At the RPBE level, CdZnSe2 (space group R3m) (+2% biaxial strain in the (0001) plane) shows a calculated smallest direct gap of 0.668 eV. In experiments on unstrained CdZnSe2 (alloy, F-43m), the band gap is 2.1 eV (experimental value quoted from Adachi's 2009 compilation).
According to r2SCAN, Heusler LiAg2In has a volume of 17.7 Å³ per atom. Experiment gives it a volume of 17.72 Å³/atom (diffraction).
According to PET-MAD-S 1.6 (machine-learned potential), ordered Hf0.25Ti0.75Si (space group Pmc2_1, #26) has an energy relative to the Pm order of 6.562 meV/atom.
According to LAK, wurtzite InP has a calculated band gap of 1.39 eV. Experimentally, InP (P63mc) has a band gap of 1.42 eV (nanostructure, 300 K, photoluminescence).
According to TPSS, Nb2MoRu9 (space group P4/mmm, #123) (6 GPa) has a density of states within about 0.4 eV of the Fermi level of 1.002 states/eV per atom.
According to GFN1-xTB (tight binding), zinc-blende Si0.5Ge0.5 (space group F-43m, #216) has a volume of 23.1 Å³ per atom.
At the r2SCAN level, Nb3W3C5 (space group Cm, #8) ((001) biaxial strain, ε = +0.8%) shows a volume of 11.8 Å³ per atom.
According to PBE, cubic perovskite BaRuO3 (space group Pm-3m, #221) (8 GPa) has a density of states within about 0.2 eV of the Fermi level of 0.639 states/eV per atom, a spin polarisation near the Fermi level of 0.56 % and a largest spin moment on one atom of 0.697 μB.
According to PBEsol, MgSnO2 (space group P4/nmm) (remark: doubtful: it includes the strain energy of another functional's geometry) has a formation energy of -1.80 eV per atom.
At the PBE level, cubic ZrO2 (space group Fm-3m) (remark: without LO-TO splitting) shows a highest zone-center phonon of 550 cm⁻¹. When ZrO2 (monoclinic, P21/c) is measured, the highest zone-centre phonon is 753 cm⁻¹ (powder, Raman spectroscopy).
According to PBE, BaAlSiH (space group P3m1, #156) ((0001) biaxial strain, ε = -0.8%) has a volume of 21.1 Å³ per atom.
According to PBEsol, ordered PtGe0.125Si0.875 (space group Pm, #6) has a formation energy of -0.71 eV per atom.
According to MACE-MPA-0 (machine-learned potential), Ge2Bi2Se2Te3 (space group Cm, #8) (remark: without LO-TO splitting) has a highest zone-center phonon of 162 cm⁻¹.
At the PBE level, Ti (space group P6/mmm) (at 2 GPa) shows a volume of 16.8 Å³ per atom. Experimentally, Ti (P63/mmc) at ambient pressure has a volume of 17.64 Å³/atom (diffraction).
At the PBEsol level, ZrV (space group Cmmm, #65) shows a calculated band gap of 0.00 eV.
According to PBEsol, BaAl2ZrO6 (space group P2_1/m, #11) (3 GPa) has a volume of 13.3 Å³ per atom.
At the r2SCAN level, CsVWO6 (space group Imma, #74) shows a magnetic moment of 0.00 μB per atom.
At the PBE level, PtPd2Ni3Si3 (space group Amm2, #38) (+2.25% [010]/[001] shear strain) shows a mean distance to the nearest neighbour of 2.367 Å, a shortest distance from Pd to its first shell of neighbours of 2.438 Å and a longest distance from Pd to its first shell of neighbours of 2.787 Å.
At the r2SCAN level, ordered Sn0.5Ge0.5S2 (space group Cmmm, #65) shows a density of states within about 0.2 eV of the Fermi level of 0.117 states/eV per atom.
According to PBE+D4, 2H delafossite CuInO2 (remark: doubtful: it includes the strain energy of another functional's geometry) has a formation energy of -1.12 eV per atom.
At the PET-OMat-S (machine-learned potential) level, In3Au2CuSn6 (space group P-3m1, #164) shows a bulk modulus of 31 GPa.
According to PBE, V6O13 (space group C2/m) has a calculated band gap of 0.00 eV. Experiment gives V6O13 (phase not stated) a band gap of 0.12 eV (100 K, insulating phase, approximate, angle-integrated photoemission gap, soft X-ray photoemission).
At the MACE-MPA-0 (machine-learned potential) level, IrPtNi2Si4 (space group Pm, #6) (remark: without LO-TO splitting) shows a highest zone-center phonon of 427 cm⁻¹.
According to PBE, CoNiAs2 (space group P-3m1, #164) (uniaxial strain ∥ [11-20]: -1.6%) has a lattice constant a of 3.615 Å, a lattice constant c of 5.033 Å, a density of 7.893 g/cm³, a mean distance to the nearest neighbour of 2.412 Å, a shortest distance from Ni to its first shell of neighbours of 2.450 Å and a longest distance from Ni to its first shell of neighbours of 2.517 Å.